Simulation summary

1. Pb$_{2}$ZrTiO$_{6}$ in I4mm, no. 107: GGA-PBE lattice parameter along the a axis 5.701 Å, unit-cell parameter c 8.660 Å
2. B33 HfNi in Cmcm: GGA-PBE lattice parameter along the a axis 3.259 Å, unit cell dimension b 9.820 Å, unit-cell parameter c 4.068 Å, density ρ 12.10 g/cm³, ⟨d$_{NN}$⟩ 2.641 Å, minimum nearest-neighbour distance 2.618 Å; vs observed: a = 3.22, b = 9.82, c = 4.12 Å (cell quoted from ICSD entry 638689, on the paper's own axes)
3. SbFeO3 in R3c, Sn substituting for Sb, 1 in 6: GGA-PBEsol lattice parameter along the a axis 5.477 Å, unit-cell parameter c 13.68 Å, average distance from the impurity site to the 3 nearest atoms 2.131 Å, change in average atomic volume -2.606 %
4. SnGeO$_{2}$ in P4/nmm, no. 129, N$_{O}$ center (next to 4 Sn), 1 in 16: rev-vdW-DF2 lattice parameter along the a axis 3.729 Å, unit-cell parameter c 9.139 Å, average distance from the impurity site to the 4 nearest atoms 2.165 Å, change in average atomic volume -0.986 %
5. rocksalt ScN in Fm-3m, no. 225, O$_{N}$ center, 1 in 16: GGA-PBEsol lattice parameter along the a axis 4.460 Å, average distance from the impurity site to the 6 nearest atoms 2.264 Å, change in average atomic volume -0.364 %
6. In3GaAl2N6 in P3m1, O substituting for N (next to 3 Al and 1 In), 1 in 18: GGA-PBE lattice parameter along the a axis 3.367 Å, unit-cell parameter c 16.64 Å, average distance from the impurity site to the 4 nearest atoms 2.158 Å, change in average atomic volume 1.043 %
7. WTiO4 in I-4m2: GGA-PBE lattice parameter along the a axis 3.936 Å, unit-cell parameter c 8.717 Å, density ρ 7.272 g/cm³, ⟨d$_{NN}$⟩ 1.970 Å, minimum nearest-neighbour distance 1.969 Å
8. rutile TiO$_{2}$ in P4$_{2}$/mnm, no. 136, In$_{Ti}$ center, 1 in 8: GGA-PBEsol lattice parameter along the a axis 4.641 Å, unit-cell parameter c 2.988 Å, average distance from the impurity site to the 6 nearest atoms 2.128 Å, change in average atomic volume 3.597 %
9. Mg2ZnS3 in Immm: GGA-PBE lattice parameter along the a axis 3.670 Å, unit cell dimension b 5.191 Å, unit-cell parameter c 10.99 Å
10. CdI2-type HfS$_{2}$, Br$_{S}$ center, 1 in 18: PBE+D3(BJ) lattice parameter along the a axis 3.602 Å, unit-cell parameter c 5.829 Å, average distance from the impurity site to the 3 nearest atoms 2.783 Å, change in average atomic volume 0.914 %
11. GaAl$_{3}$B$_{2}$N$_{6}$ in Cm, no. 8, Sn$_{Al}$ center (site 3 of 3), 1 in 9: GGA-PBEsol lattice parameter along the a axis 10.92 Å, unit cell dimension b 2.944 Å, unit-cell parameter c 7.130 Å, average distance from the impurity site to the 4 nearest atoms 2.096 Å, change in average atomic volume 3.093 %
12. CdZn$_{5}$O$_{6}$ in P3m1, no. 156, Cu$_{Zn}$ center (site 1 of 5), 1 in 15: GGA-PBE lattice parameter along the a axis 3.326 Å, unit-cell parameter c 16.30 Å, average distance from the impurity site to the 4 nearest atoms 2.009 Å, change in average atomic volume -0.117 %
13. RuIn3 in P42/mnm: r²SCAN lattice parameter along the a axis 7.030 Å, unit-cell parameter c 7.307 Å, density ρ 8.195 g/cm³, ⟨d$_{NN}$⟩ 2.672 Å, minimum nearest-neighbour distance 2.655 Å; vs observed: a = 7.003, c = 7.247 Å (diffraction)
14. Sr$_{3}$LaSi$_{8}$ in R32, no. 155: r²SCAN lattice parameter along the a axis 9.219 Å, unit-cell parameter c 11.31 Å
15. In$_{5}$AlSb$_{6}$ in Cm, no. 8, Cd$_{In}$ center (site 1 of 5), 6.67% Cd: GGA-PBE lattice parameter along the a axis 20.20 Å, unit cell dimension b 4.638 Å, unit-cell parameter c 9.277 Å, average distance from the impurity site to the 4 nearest atoms 2.825 Å, change in average atomic volume -0.329 %
16. Hf5ZrCN5 in P1, O substituting for C, 1 in 4: GGA-PBEsol lattice parameter along the a axis 3.201 Å, unit cell dimension b 5.541 Å, unit-cell parameter c 8.474 Å, average distance from the impurity site to the 6 nearest atoms 2.341 Å, change in average atomic volume -0.246 %
17. BaAlSiH in P3m1, no. 156, under +0.5% of biaxial strain in the (0001) plane (on the ordered crystal's own axes): GGA-PBE lattice parameter along the a axis 4.350 Å, unit-cell parameter c 5.210 Å; vs observed: unstrained BaAlSiH (P3m1): a = 4.309 Å (powder)
18. TaWMoP$_{3}$ in P3m1, no. 156: LDA lattice parameter along the a axis 3.221 Å, unit-cell parameter c 9.657 Å
19. PbSn4SeTe4 in I4/mmm, Sb substituting for Te (next to 6 Sn), 25% Sb: GGA-PBEsol lattice parameter along the a axis 4.366 Å, unit-cell parameter c 31.41 Å, average distance from the impurity site to the 6 nearest atoms 3.081 Å, change in average atomic volume -1.978 %
20. BaFe$_{2}$P$_{2}$O$_{8}$ in P-1, no. 2: GGA-PBE lattice parameter along the a axis 4.834 Å, unit cell dimension b 4.843 Å, unit-cell parameter c 8.461 Å, density ρ 4.401 g/cm³, ⟨d$_{NN}$⟩ 1.736 Å, minimum nearest-neighbour distance 1.532 Å
21. CdSnCl$_{6}$, ultrathin sheet: GGA-PBE lattice parameter along the a axis 6.615 Å, z$_{max}$ − z$_{min}$ of the atomic positions 2.891 Å
22. YInN$_{2}$ in P4/nmm, no. 129: GGA-PBE lattice parameter along the a axis 3.443 Å, unit-cell parameter c 9.420 Å, density ρ 6.893 g/cm³, ⟨d$_{NN}$⟩ 2.308 Å, minimum nearest-neighbour distance 2.247 Å
23. ScGaN2 in Fd-3m: GGA-PBEsol lattice parameter along the a axis 8.707 Å, density ρ 5.744 g/cm³, ⟨d$_{NN}$⟩ 2.162 Å, minimum nearest-neighbour distance 2.148 Å
24. LiCaH3 in Pm-3m: GGA-PBEsol lattice parameter along the a axis 3.574 Å, density ρ 1.820 g/cm³, ⟨d$_{NN}$⟩ 1.935 Å, mean separation ⟨d⟩ between calcium and its 12 closest neighbors 2.527 Å